Calculated properties

Q: What does HISS give for rhombohedral Lu2SiSe [#166]?
A: The volume is 23.4 Å³/atom.

Task: estimate the DFT-r2SCAN result for GaTeS [P21/c].
Answer: volume 24.8 Å³/atom

Q: What does DFT-r2SCAN give for α-PbO2-type magnesium hydride?
A: The volume is 9.8 Å³/atom.
Experiment gives MgH2 (P42/mnm) a volume of 10.27 Å³/atom (diffraction).

Task: estimate the DFT-r2SCAN result for MgSiO3 post-perovskite [Cmcm] (-1% biaxial strain in the (001) plane).
Answer: volume 8.0 Å³/atom
Measurements on unstrained MgSiO3 (Pbca) find a volume of 10.42 Å³/atom (diffraction).